Calculated properties

formula & space group & case & experiment & functional & result \\
\hline
Fe$_{5}$Pt$_{4}$Pd & No. 47 & at 4 GPa & - & PBEsol+DMFT & largest paramagnetic-state d-shell local moment at long times 2.601 Bohr magnetons; max. instantaneous d moment 2.818 Bohr magnetons \\
ordered Sn$_{0.25}$Si$_{0.75}$AsS & No. 1 & - & - & TASK & calculated direct gap E$_{g}$,dir 1.780 eV \\
α-quartz SiO2 & P3221 & - & volume 13.03 Å³/atom (diffraction) & rigid-ion Morse (force field) & volume 13 Å^3/atom \\
FeO & P63/mmc & spins 120° spiral & FeO (Fm-3m): ordered moment 4.03 μB (for Fe, for the composition Fe₀.₉₉O, at 8 K, by neutron diffraction, on a powder) & LDA+U & density of states within about 0.4 eV of the Fermi energy 0.853 states/eV per atom; largest local magnetic moment (spin contribution) 3.675 Bohr magnetons; energy referenced to the calculation started from parallel spins 112.0 meV per Fe atom \\
InGaS2Se & Cm & - & - & r²SCAN & calculated bandgap energy 0.8 eV \\
Zn$_{3}$MnO$_{4}$ & No. 47 & - & - & MACE-MPA-0 (machine-learned potential) & Debye temperature from elastic constants 455.6 K \\
HfTi$_{2}$Zn$_{3}$ & No. 123 & - & - & PET-OMat-S (machine-learned potential) & incompressibility 112 GPa \\
MgPb2Sn2Te5 & R3m & - & - & HSE & calculated bandgap energy 0.6 eV \\
8H-SiC & P63mc & - & band gap 2.8 eV (8-layer polytype, optical) & r2SCAN+rVV10 & calculated bandgap energy 2.1 eV \\
magnesium metagermanate ilmenite & - & -1.5% axial strain in the [1$\bar{1}$00] direction & - & optPBE-vdW & energy difference ΔE with respect to the unstrained lattice 2.144 meV/atom; uniaxial stress (tension positive) -4.259 GPa \\
PbMn$_{2}$Cl$_{6}$ & No. 162 & +2% axial strain in the [0001] direction & - & PET-OMat-S (machine-learned potential) & energy difference ΔE with respect to the unstrained lattice 0.812 meV/atom; uniaxial stress (tension positive) 0.481 GPa \\
Ag$_{7}$Ni$_{2}$Sn$_{2}$Sb & No. 164 & at 12 GPa & - & GGA-PBEsol & volume 16 Å^3/atom \\